Computed values

With DFT-LDA, we obtain for neutral silicon on the germanium site (Si_Ge) (site 1 of 3) in monoclinic Ge3Si3N8 (Pm) (calculated in a cell of 28 atoms) a mean outward relaxation of the nearest neighbours around the defect of -0.079 Å and a maximum atomic displacement in the host lattice of 0.086 Å.

Calculations on a (100) surface slab of barium hydride chloride (ca. 9 Å thick, outermost barium exchanged for strontium) with PBE0@PBE yield a CBM depth below vacuum of 0.85 eV.

With DFT (PBE), we obtain for the (111) cubic aluminum surface (Fm-3m) (slab thickness = 11.6 Å) a density of states N(E) averaged over approximately EF ± 0.2 eV of 0.428 states/eV per atom.

With r2SCAN meta-GGA, we obtain for WMoSe4 (C2/m) (remark: doubtful: it includes the strain energy of another functional's geometry) a ΔEf of -0.66 eV per atom.

With DFT-LDA, we obtain for Ru3Co4 (C2/m) a cell parameter a of 8.279 Å, a b of 2.536 Å, a c-axis length of 7.511 Å, a theoretical density of 11.40 g/cm3, an average nearest-neighbor distance ⟨dNN⟩ of 2.447 Å and a ∠(a, c) of the conventional cell of 95.37 °.

Calculations on hexagonal NdMn6SiGe5 (P-6m2) with MACE-MPA-0 (machine-learned potential) yield a ΔEf of -0.34 eV per atom.

With r2SCAN meta-GGA, we obtain for the (11-20) trigonal GeSi2 surface (P3m1) (H-capped slab of thickness 7.8 Å) a z_max − z_min of the non-H nuclei in the slab of 5.842 Å and a closest contact distance among atoms other than hydrogen of 2.340 Å.

Experimentally, Cs2SnBr2I4 (alloy, Fm-3m) has an optical gap of 1.4 eV (film, UV-vis-NIR absorption edge). With HSE06@PBE, we obtain for tetragonal Cs2SnBr2I4 (I4/mmm) a calculated smallest direct gap of 1.135 eV.

With DFT-LDA, we obtain for trigonal Zn6P3IBr2 (P31m) a V/N of 23.2 Å3/atom.

With TPSS, we obtain for a neutral palladium vacancy (V_Pd) in hcp palladium (P63/mmc) (calculated in a cell of 36 atoms) (remark: doubtful) a density of states N(E) averaged over approximately EF ± 0.4 eV of 1.652 states/eV per atom.

With PBE+D3(BJ), we obtain for the (11-20) trigonal In2PAs surface (P3m1) (slab thickness = 10.7 Å) a CBM depth below vacuum of 4.17 eV.

Calculations on a sheet of Sc2Sb2SeTe5 (Cm) (2 layers) with DFT (PBEsol) (remark: doubtful: the gap is so narrow that the bands may be crossed or inverted) yield a calculated electronic band gap of 0.12 eV.